Computed values

With r2SCAN meta-GGA, we obtain for chalcopyrite ZnGeP2 (biaxially strained by -1% in the (110) plane) an atomic volume of 20 Å^3/atom. In the lab, unstrained ZnGeP2 (I-42d) shows a volume of 20.05 Å³/atom (diffraction).
With HSE06 hybrid DFT, we obtain for Ag2CdSnTe4 (I-42m) (+2% axial strain in the [001] direction) a calculated energy gap of 0.6 eV.
With vdW-DF2, we obtain for monoclinic AgCNS (biaxially strained by -1.5% in the (100) plane) a calculated smallest direct gap of 2.577 eV.
With r2SCAN meta-GGA, we obtain for TaNb2Mo4 (R3m) an E_form of 0.3 eV atom⁻¹.
Calculations on Mn2Co2Al7 (C2/m) with r2SCAN meta-GGA yield a shortest Al–neighbor distance in the first coordination shell of 2.404 Å and a maximum distance from Al to its first-shell neighbors of 2.883 Å.
With DFT-LDA, we obtain for MnV2S2Se2 (C2/m) (up-up-down magnetic order) (remark: doubtful) an energy relative to the solution from a ferromagnetic initial guess of 56.26 meV per Mn atom.
Calculations on Co2BiSbO6 (R-3) (ferromagnetically ordered) with r2SCAN meta-GGA yield a density of states within about 0.2 eV of the Fermi energy of 0.681 states/eV per atom, a spin polarization around the Fermi energy of -100 % and a maximum local spin moment of 2.641 Bohr magnetons.
Calculations on MnBPb (P2_1/m) (spin spiral with a rotation angle of 90°) with DFT (PBEsol) yield a net spin moment of 0.0 μ_B/atom.
With r2SCAN meta-GGA, we obtain for Yb2H3Br (P-3m1) (remark: without LO-TO splitting) a top zone-centre optical mode of 1177 cm⁻¹.
Calculations on ZrTiGe (P-62m) (at 10 GPa) with PBEsol+DMFT yield a largest persistent d-electron local moment in the paramagnet of 0.185 Bohr magnetons, a highest instantaneous on-site magnetic moment of the d electrons of 1.636 Bohr magnetons and a quasiparticle mass enhancement of 1.153.
With PET-OMat-S (machine-learned potential), we obtain for MgK2SiTeSe3 (Cm) a frequency of the lowest Γ-point optical mode (negative values denote imaginary frequencies) of 51.09 cm⁻¹.
Calculations on Fe3CoPt2 (C2/m) with SevenNet-0 (machine-learned potential) yield a G_VRH of 45.47 GPa, a VRH Young's modulus of 119.9 GPa, a Poisson's ratio (Hill) of 0.319, a longitudinal sound speed in the polycrystalline material of 3.595 km/s, a polycrystalline transverse sound velocity of 1.855 km/s and a θ_D^el of 263.6 K.
With PBEsol+DMFT, we obtain for LiSmPd2P2 (P-3m1) (remark: 4f levels left out) a calculated energy gap of 0.0 eV.
With HSE06 hybrid DFT, we obtain for Ag2Sn5 (C2/m) (using the Ag2In5 cell parameters) a calculated energy gap of 0.0 eV.
Calculations on C16H12N8S2 (P-1) with r2SCAN+D3(BJ)-ATM (remark: doubtful) yield a m_e* of 5.24 m_e.
Calculations on Ti2BiSb3 (Fmm2) with PET-OMAD-S (machine-learned potential) yield a bulk elastic modulus of 92 GPa.
Calculations on SnZn4Te5 (R-3m) with HSE06 hybrid DFT (remark: doubtful: it includes the strain energy of another functional's geometry) yield an E_form of -0.3 eV atom⁻¹.
Calculations on GeSi4C (P3m1) with BEEF-vdW yield an atomic volume of 18 Å^3/atom.
With r2SCAN meta-GGA, we obtain for Hg2Cd6S7Se (P3m1) (+2% biaxial strain in the (11-20) plane) a ΔE vs. the undeformed cell of 4.765 meV per atom and a mean in-plane stress (negative in compression) of 1.592 GPa.
With M06-2X, we obtain for Rb2LiCrI6 (P-3m1) (biaxially strained by -1.5% in the (0001) plane) a calculated energy gap of 3.7 eV.
With HSE12, we obtain for FeRh4ZnIn2 (P4/mmm) a calculated energy gap of 0.0 eV.
Calculations on Na2CaBe2F8 (R-3m) with PET-MAD-S 1.6 (machine-learned potential) yield an elastic modulus C44 of 13.33 GPa, a Poisson's ratio (Hill) of 0.341, a longitudinal sound speed in the polycrystalline material of 5.494 km/s, a polycrystalline transverse sound velocity of 2.700 km/s and a θ_D^el of 407.4 K.
With DFT (PBEsol), we obtain for Nb3WAl2C2 (P3m1) an E_form of -0.5 eV atom⁻¹.
With HSE06 hybrid DFT, we obtain for Pb3CdTe4 (R-3m) a calculated energy gap of 0.8 eV.